Calculated properties

crystal, space group, case, expt., theory, remark, result
Mn2Fe5Co, C2/m, -, -, PET-OMat-S (machine-learned potential), -, bulk modulus 147 GPa
alpha-Pt2Si, -, "(100) slab, 9.9 Å slab", -, WC, doubtful: it includes the strain energy of another functional's geometry, surface energy 1.9 J/m2
HfNi2Si2, I4/mmm, "neutral hafnium on the nickel site, 25 atoms per supercell, pure elements as reference", -, r²SCAN, -, formation energy 2.8 eV
SnCd2F6, I4/mmm, "(100) slab, 4.0 Å slab", -, optB88-vdW, doubtful: it includes the strain energy of another functional's geometry, surface energy 0.5 J/m2
InGaNAs, P3m1, "(11-20) slab, 5.6 Å slab", -, RPBE+D3, -, ionization energy 4.6 eV
LiLa5Si4, Amm2, -, -, GGA-PBEsol, -, density 5.098 g/cm³; mean distance to the nearest neighbour 2.776 Å; lattice constant a 4.428 Å; lattice constant b 10.52 Å; lattice constant c 11.38 Å; mean distance from La to its 4 nearest neighbours 3.131 Å
InTe, R3m, "sheet, 1-layer-thick film", "InTe (P63/mmc): band gap = 2.1 eV (film, 1 layer, scanning tunnelling spectroscopy)", PBE0@PBE, -, calculated smallest direct gap 2.908 eV
diamond (C), -, -, "band gap = 5.3 eV (diamond, 298 K)", PBE0@PBE, -, calculated band gap 5.9 eV
FeCoNi, C2/m, -, "FeCoNi (alloy, Fm-3m): bulk modulus = 177 GPa (from single-crystal sound velocities)", MEAM (force field), -, bulk modulus 202 GPa
FeNiB, Ima2, -, -, GGA-PBEsol, -, density of states within about 0.2 eV of the Fermi level 0.789 states/eV per atom; spin polarisation near the Fermi level -37.49 %; largest spin moment on one atom 1.863 μB
SnGeSe2, -, sheet, -, HSEsol, doubtful, electron affinity 3.7 eV
ZrTiGe2Si2, F222, "(110) slab, 6.5 Å slab", -, LDA, -, work function 4.5 eV